First-principles data

Crystal; Space group; Case; Functional; Remark; Result; experimental value
V2CrRuN4; P3m1; -2.4% uniaxial deformation along [1-100]; r2SCAN meta-GGA; -; "a-axis length 2.709 Å; cell parameter along the c axis 10.66 Å; calculated density 7.505 g cm⁻³; avg. NN distance rNN 2.023 Å; distance from nitrogen to the closest atom in its first coordination shell 1.983 Å; distance from N to its farthest first-shell neighbor 2.177 Å"; -
moganite (silica); C2/c; ε_biax = -0.8% in the (010) plane; r2SCAN meta-GGA; -; "harmonic mean of the directional hole effective masses 3.131 mₑ; E(ε) − E(0) 0.794 meV per atom; average in-plane stress (σxx + σyy)/2 (tensile > 0) -0.754 GPa"; -
Ba2Mg4Si3GeO14; Pm; -; GGA-PBEsol; -; atomic volume 14.4 A^3/atom; -
HgMnCl6; C2/m; -; SCAN+rVV10; -; atomic volume 23.6 A^3/atom; -
RhAl3; P63/mmc; -; DFT-LDA; -; electronic DOS in a window of about ±0.2 eV centered on the Fermi energy 0.215 states/eV per atom; -
MgSnSe2; P4/mmm; -; GGA-PBEsol; -; formation energy -0.78 eV/atom; -
Sn2GeS6; R-3; -; vdW-DF-C09; -; atomic volume 21.1 A^3/atom; -
ScBN2; C2/m; -; DFT-LDA; -; electronic DOS in a window of about ±0.2 eV centered on the Fermi energy 0.120 states/eV per atom; -
Hg4SSeTe2; I-4; ε_biax = +2.4% in the (100) plane; Stillinger-Weber (force field); -; "E(ε) − E(0) 6.017 meV per atom; average in-plane stress (σxx + σyy)/2 (tensile > 0) 1.312 GPa"; -
La2Co; R-3m; -; GGA-PBEsol; -; formation energy -0.04 eV/atom; -
Y5Ge3; P63/mcm; 3 GPa; PET-OMat-S (machine-learned potential); -; atomic volume 24.2 A^3/atom; -
Zn3Ga3Si2TaO14; P321; -; MACE-MPA-0 (machine-learned potential); without LO-TO splitting; maximum zone-center phonon frequency (no LO-TO splitting) 972 1/cm; -
Sc5RhZn4; P4/mmm; -; MS2; -; calculated band gap 0.00 eV; -
EuAuBi; P63/mmc; -; SevenNet-0 (machine-learned potential); -; atomic volume 29.5 A^3/atom; -
PtCoAl; C2/m; -; GGA-PBEsol; -; "aggregate compressional wave velocity VP 5.151 km/s; transverse acoustic velocity vT in polycrystalline form 2.655 km/s; elastic-constant Debye temperature TD 377.4 K"; -
Ga3AuO6; P-1; -; MACE-MPA-0 (machine-learned potential); -; lowest optical-branch frequency at the BZ center (negative for an imaginary mode) 53.93 1/cm; -
ordered MgSb0.5P1.5; Cmc21; -; HSE06 hybrid DFT; -; "calculated direct band gap 1.992 eV; harmonic mean of the directional hole effective masses 0.353 mₑ"; -
β-Zr; Im-3m; -; LAK; -; atomic volume 24.6 A^3/atom; volume 23.72 Å³/atom (diffraction)
Ti4Ir2Co4NiPtAl4; I-42m; +2% uniaxial deformation along [001]; r2SCAN meta-GGA; -; "electronic DOS in a window of about ±0.4 eV centered on the Fermi energy 0.335 states/eV per atom; spin polarization near the Fermi level 70.61 %; largest on-site spin moment 1.461 μB; E(ε) − E(0) 2.836 meV per atom; tension-positive uniaxial stress 3.513 GPa"; -
NiCuAg; Imma; 4.5 GPa; HSE06 hybrid DFT; -; electronic DOS in a window of about ±0.2 eV centered on the Fermi energy 0.371 states/eV per atom; -
ordered Sn0.5Si3.5C; Cm; -; MACE-MPA-0 (machine-learned potential); without LO-TO splitting; maximum zone-center phonon frequency (no LO-TO splitting) 613 1/cm; -
Y5As; R-3m; -; HSE06 hybrid DFT; -; calculated band gap 0.00 eV; -
TiNbGaC; P-6m2; -; HSEsol; -; calculated band gap 0.00 eV; -
BaFePtP2; F222; -1.5% uniaxial strain along [110]; r2SCAN meta-GGA; -; calculated band gap 0.00 eV; -